Simulation summary

At the HSE06@PBE level, a free-standing 2D crystal of ordered W₀.₅Mo₀.₅S₂ (Pm) (1L) shows a calculated smallest direct gap of 2.355 eV. In the lab, bulk W0.5Mo0.5S2 (alloy, 2H, P63/mmc) shows a smallest direct gap of 1.94 eV (80 K, reflectance spectroscopy).
At the HSE06 hybrid DFT level, the (110) surface of ZnTe (F-43m) (4.4 Å film) shows a calculated smallest direct gap of 3.193 eV. Measurements on bulk ZnTe (F-43m) find a band gap of 2.39 eV (2 K).
According to r2SCAN meta-GGA, an Al2 As1 Ga1 Sb2(1 0 0) slab (Imm2) (4.3 Å thick film) has a calculated smallest direct gap of 1.925 eV.
At the r2SCAN meta-GGA level, an Al1 Ga1 O6 Te1(1 0 0) slab (P4̄2₁m) (6.9 Å thick film) shows a calculated smallest direct gap of 1.813 eV.
At the HSE06@PBE level, Al1 Ga1 O3 (R3̄) shows a calculated smallest direct gap of 5.962 eV. When Al1 Ga1 O3 (alloy, R-3c) is measured, the band gap is 6.45 eV (film, XPS energy-loss onset).
At the HSE06 hybrid DFT level, a F2 Lu1 Se2 Y1(112̄0) slab (R3̄m) (4.0 Å thick film) shows a calculated smallest direct gap of 3.858 eV.
According to rev-vdW-DF2, the (100) surface of SnSi2Ge3 (Pmn21) (8.2 Å film, hydrogen-capped) has a calculated smallest direct gap of 1.331 eV.
At the HSE06@PBE level, the (001) surface of rock-salt CsCl (Fm-3m) (10.3 Å film) shows a calculated smallest direct gap of 5.941 eV. When bulk CsCl (Pm-3m) is measured, the band gap is 8.3 eV.
According to PBE0@PBE, an ordered Ge₀.₅Si₀.₅O₂(0 1 0) slab (Cmmm) (6.2 Å thick film) has a calculated smallest direct gap of 4.974 eV.
According to PBE+D3(BJ), a free-standing 2D crystal of Bi1 Ir2 Nb1 S8 (Pmn2₁) (1L) has a calculated smallest direct gap of 0.241 eV.
According to r2SCAN meta-GGA, α-quartz SiO₂ has a calculated smallest direct gap of 6.884 eV. Experimentally, SiO2 (P42/mnm) has an optical gap of 8.75 eV (single crystal, 290 K, optical absorption threshold).
According to HSE06@PBE, the (010) surface of Bi2Sb2Se3Te3 (Cm) (4.2 Å film) has a calculated smallest direct gap of 2.374 eV.